Calculated properties

| Compound | Symmetry | System | Method | Remark | Cell volume per atom [Å^3/atom] | expt. |
|---|---|---|---|---|---|---|
| F6 Ga1 H6 In1 N2 | Cm, No. 8 | under biaxial strain of +1% in the (001) plane | PET-OMat-S+D3(BJ) (machine-learned potential) | - | 10 | - |
| Ca4RuO6 | R-3c | -1.6% uniaxial strain along [0001] | r2SCAN meta-GGA | - | 13 | - |
| Fe1 Ir1 Zr2 | P4/mmm, No. 123 | FM configuration | SCAN+rVV10 | doubtful | 17 | - |
| Zn3SiO2F6 | P-3m1 | - | rev-vdW-DF2 | - | 13 | - |
| Pb4 S1 Se1 Te2 | Pmmm, No. 47 | - | GFN1-xTB (tight binding) | - | 28 | - |
| Sr2RhH5 | I4mm | - | DFT (PBEsol) | - | 13 | - |
| Ge1 Pd1 Ti1 | P6̄2m, No. 189 | - | HSE12s | - | 15 | volume 15.52 Å³/atom (293 K, diffraction) |
| Au1 K1 Se2 | P4/mbm, No. 127 | - | DFT (PBEsol) | - | 27 | volume 27.16 Å³/atom (diffraction) |